First-principles data

Within vdW-DF2, Be1 K1 P1 (P-6m2, no. 187) is found to have a hole eff. mass (directional harmonic avg.) of 0.497 m₀, a Voigt–Reuss–Hill shear modulus of 33.78 GPa, a Young's modulus (Voigt–Reuss–Hill average) of 81.00 GPa, an elastic modulus C11 of 130.0 GPa and an elastic modulus C12 of 26.85 GPa.
Within PET-MAD-S 1.6 (machine-learned potential), Ga2 Te3 (I4_1md, no. 109) is found to have an average volume per atom of 35 Å³ per atom.
Within DFT-LDA, ordered Mg0.5Zn0.5O (Cmmm, no. 65) (P = 3 GPa) is found to have a computed minimum direct band gap of 2.149 eV. When Mg0.5Zn0.5O (alloy, P63mc) is measured, the band gap is 4.5 eV (film).
Cd1 Na1 Sb1 (P6_3/mmc, no. 194) was studied in DFT (PBEsol), where its elastic modulus C44 equals 10.08 GPa, its Poisson's ratio from the Hill-averaged bulk and shear moduli equals 0.274, its longitudinal sound velocity vl (polycrystalline) equals 2.884 km/s, its transverse sound velocity vt of the polycrystalline aggregate equals 1.609 km/s and its elastic Debye temperature θD equals 176.6 K. In experiments on Cd1 Na1 Sb1 (Pnma), the longitudinal speed of sound is 2.836 km/s (ceramic, measured speed of sound) and the transverse speed of sound is 1.564 km/s (ceramic, measured speed of sound).
BaCaAu2Bi2 (P-3m1) (on the lattice of BaCaAu2Sb2) was studied in revTPSS, where its electronic DOS in a window of about ±0.2 eV centered on the Fermi energy equals 0.155 states/eV per atom.
Ag1 Co1 Te4 (P2/m, no. 10) (P = 0.5 GPa) was studied in DFT-LDA, where its average volume per atom equals 24 Å³ per atom.
Within hybrid DFT (HSE06), CaGe (Cmcm) (-1.5% biaxial strain in the (001) plane) (remark: without LO-TO splitting) is found to have a highest Γ-point phonon frequency of 235 1/cm.
Within DFT (PBEsol), As2 La1 Ru1 (R-3m, no. 166) is found to have a D_calc of 8.265 g/cc, an average nearest-neighbour interatomic distance of 2.666 angstrom, a lattice parameter a of 4.208 angstrom, a lattice constant c of 15.32 angstrom and a mean bond length between the Ru site and its 6 nearest neighbours of 2.552 angstrom.
TeS2 (P-3m1) (-3% biaxial strain in the (0001) plane) was studied in PET-OMat-S+D3(BJ) (machine-learned potential), where its average volume per atom equals 23 Å³ per atom.
Within DFT (r2SCAN), Al2PAs (C2/m) is found to have a ΔEf of -0.4 eV/atom.
Within DFT (PBEsol), Au1 Br2 Cl2 K2 (Cmmm, no. 65) (biaxial ε∥ = -0.5%, (001) plane) is found to have an average volume per atom of 31 Å³ per atom.
Within DFT (PBEsol), Pt1 Si1 (C2/m, no. 12) is found to have a resistivity ρ at 300 K of 8 μΩ-cm. In the lab, Pt1 Si1 (Pnma) shows a resistivity of 35 μΩ cm.
Within DFT (r2SCAN), Ag1 Cs1 F6 Si1 (P312, no. 149) is found to have a D_calc of 3.710 g/cc, an average nearest-neighbour interatomic distance of 1.927 angstrom, a lattice parameter a of 5.806 angstrom, a lattice constant c of 5.871 angstrom and a mean bond length between the Cs site and its 6 nearest neighbours of 3.000 angstrom.
Within DFT (r2SCAN), VRu2Zn (P4/mmm) (-1% uniaxial strain along [110]) is found to have an average transverse strain of 0.340 %.
As1 Au2 P1 S8 (C2, no. 5) was studied in DFT (PBEsol) (remark: doubtful), where its static dielectric constant equals 12.
Within DFT (r2SCAN), SrCa2Te3 (Immm) is found to have a static dielectric constant of 12.